Simulation summary

Compound & Space group & System & observed & Theory & Remark & Theoretical minimum vertical gap between the valence and conduction bands [eV] \\
\hline
Ce3Ga3Ge2O10S3 & P-62c & on the r2SCAN structure & - & r²SCANh & - & 2.40 \\
inverse spinel MgIn$_2$S$_4$ & No. 74 & geometry: r2SCAN & - & DD-RSH-CAM with spin-orbit coupling & - & 2.38 \\
γ-Ge$_3$N$_4$ & - & - & - & HSE & - & 3.52 \\
BiTeI & No. 156 & - & BiTeI (P-3m1): band gap 0.38 eV & B3LYP & it relaxed far from the starting structure & 2.68 \\
antifluorite Mg$_2$Ge & - & geometry: r2SCAN & smallest direct gap 1.6 eV (fluorite, Γ15 to Γ1 transition, from optical spectra) & HISS & - & 2.08 \\
RbCoF3 & Pm-3m & - & - & optB86b-vdW & - & 0.58 \\
NbSbO$_4$ & No. 33 & - & band gap 3.1 eV (powder, diffuse reflectance) & HSE06+D3 & - & 3.76 \\
Ba2CuO6Te & No. 12 & - & - & HSE06+D3 & - & 3.55 \\
Pb$_3$O$_4$ & No. 135 & - & - & B3LYP & - & 2.48 \\
diamond-cubic Ge & Fd-3m & - & - & r²SCANh & - & 0.88 \\
Tl$_2$TeBr$_6$ & No. 128 & lattice parameters and atomic positions from r2SCAN+rVV10 & optical gap 2.06 eV (optical) & r²SCAN0 & - & 3.62 \\
iridarsenite (IrAs2) & P21/c & - & - & vdW-DF3-opt2 & - & 0.91 \\
NbS$_2$Cl$_2$ & No. 12 & lattice parameters and atomic positions from r2SCAN+rVV10 & - & r²SCANh & - & 2.31 \\
Li$_2$MoO$_3$(TeO$_3$) & No. 14 & geometry: r2SCAN & - & HSE06 with spin-orbit coupling & - & 4.31 \\
GaAs & - & geometry: r2SCAN & band gap 1.42 eV (sphalerite, 298 K) & G0W0 from PBE & - & 1.20 \\
CsInTe$_2$ & No. 15 & - & - & PBE0 & - & 2.91 \\
wurtzite MgTe & - & - & band gap 3.49 eV (β, wurtzite, direct) & r²SCAN+D4 & - & 3.21 \\
foordite (SnNb$_2$O$_6$) & - & - & - & PBE0 & - & 3.50 \\
Cd$_4$P$_2$I$_3$ & No. 61 & - & - & revTPSS & - & 1.68 \\
Ba2ZnV2O8 & P21/c & on the r2SCAN structure & - & HISS & - & 5.91 \\
TlPbI$_3$ & No. 63 & - & band gap 2.3 eV & HSE & - & 2.87 \\
wurtzite BeO & No. 186 & geometry: r2SCAN & band gap 10.6 eV (wurtzite) & HSE06 with spin-orbit coupling & - & 9.57 \\
chalcopyrite AgInSe$_2$ & - & lattice parameters and atomic positions from r2SCAN+rVV10 & band gap 1.2 eV (chalcopyrite, direct) & B3LYP & - & 1.14 \\
Fe2SiO4 & Pnma & - & - & PBE0 & - & 4.00 \\
zinc-blende InSb & F-43m & on the r2SCAN+rVV10 structure & band gap 0.17 eV (ZnS type, 298 K) & mTASK & - & 0.78 \\
Na7Co2O6 & C2/c & - & - & HSE & - & 2.43 \\
AsSe2Tl & No. 14 & - & - & r²SCANh & - & 1.75 \\
YNiSb & No. 216 & - & - & DFT-LDA & - & 1.28 \\
CsDyCdSe$_3$ & No. 63 & lattice parameters and atomic positions from r2SCAN+rVV10 & band gap 2.57 eV (single crystal, (010) face) & LC-ωPBE & 4f levels left out & 7.75 \\
Sn2P2Se6 & P21/c & - & band gap 1.73 eV (single crystal) & optB88-vdW & - & 1.28 \\
HgF & No. 139 & - & - & r²SCAN+D3 & - & 2.91 \\
rocksalt YN & - & - & smallest direct gap 1.45 eV (powder, optical absorption edge) & vdW-DF2 & - & 0.84 \\